{"compound": "hexagonal indium nitride", "space_group": "P63/mmc, #194", "measured": "InN (wurtzite, P63mc): bulk modulus 144 GPa (X-ray diffraction)", "method": "LDA", "bulk modulus B [GPa]": 169}
{"compound": "cubic NaSr2OsS6", "space_group": "Fm-3m, #225", "system": "at 3 gigapascals", "method": "optB86b-vdW", "calculated bandgap energy [eV]": 0.00}
{"compound": "Bi2AsSb3Se4Te5", "system": "2D form, uniaxial ε = +2.4% along the shortest lattice translation", "method": "CHGNet 0.3.0 (machine-learned potential)", "ΔE vs. the undeformed cell [meV per atom]": -0.460, "σ_2D (uniaxial, tensile positive) [N/m]": 0.123}
{"compound": "Lu4S5O", "space_group": "Cm", "method": "PBE", "mean distance between the Lu site and its first-shell neighbors [Å]": 2.642}
{"compound": "Au2BiGaO4", "space_group": "P-3m1", "method": "HSE06", "calculated bandgap energy [eV]": 1.39}
{"compound": "MgMnGe", "space_group": "P4/nmm", "system": "-0.75% uniaxial strain along [001]", "measured": "unstrained MgMnGe (P4/nmm): ordered moment 2.9 μB (powder, for Mn, 2 K, neutron diffraction)", "method": "PBE", "N(E) within ~0.2 eV of E_F [states/eV per atom]": 0.577, "spin polarisation near the Fermi level [%]": -28.35, "maximum local spin moment [μB]": 2.189, "ΔE vs. the undeformed cell [meV per atom]": 0.451, "uniaxial stress (+ tensile, − compressive) [GPa]": -1.081}
{"compound": "zinc-blende GaSb", "space_group": "F-43m", "measured": "shear modulus 34.2 GPa (isotropic average of measured elastic constants), Young's modulus 85 GPa (polycrystal, 298 K), C11 88.4 GPa (cubic, single crystal), C12 40.3 GPa (at 298 K, from ultrasonic wave velocities), C44 42.8 GPa (single crystal, 302 K), Poisson's ratio 0.3 (sphalerite)", "method": "PET-OMat-S+D3(BJ) (machine-learned potential)", "shear modulus (VRH average) [GPa]": 30.41, "isotropic Young's modulus in the Voigt–Reuss–Hill (VRH) scheme [GPa]": 75.56, "elastic tensor component C11 [GPa]": 76.61, "elastic tensor component C12 [GPa]": 35.00, "elastic tensor component C44 [GPa]": 39.22, "Poisson's ratio (Voigt–Reuss–Hill average)": 0.242}
{"compound": "RbSrCoO3", "space_group": "Cmce", "method": "PBE+U", "formation energy [eV/atom]": -2.04}
{"compound": "monoclinic Pb2SiSe4", "space_group": "P21/c, #14", "system": "+3% [001] uniaxial strain, lateral dimensions fixed", "method": "r²SCAN", "ΔE vs. the undeformed cell [meV per atom]": 2.366, "uniaxial stress (+ tensile, − compressive) [GPa]": 0.841}
{"compound": "W2Mo2S5Se3", "space_group": "P3m1", "method": "HSE06", "calculated bandgap energy [eV]": 0.77}
{"compound": "InAlNBr", "space_group": "R3m", "system": "on the lattice of NaAlNBr", "method": "rev-vdW-DF2", "N(E) within ~0.2 eV of E_F [states/eV per atom]": 0.322, "⟨v_F⟩ [10⁵ m/s]": 3.717}
{"compound": "rhombohedral PbBi2SnO6", "space_group": "R3, #146", "method": "PBE0@PBE", "calculated bandgap energy [eV]": 3.85}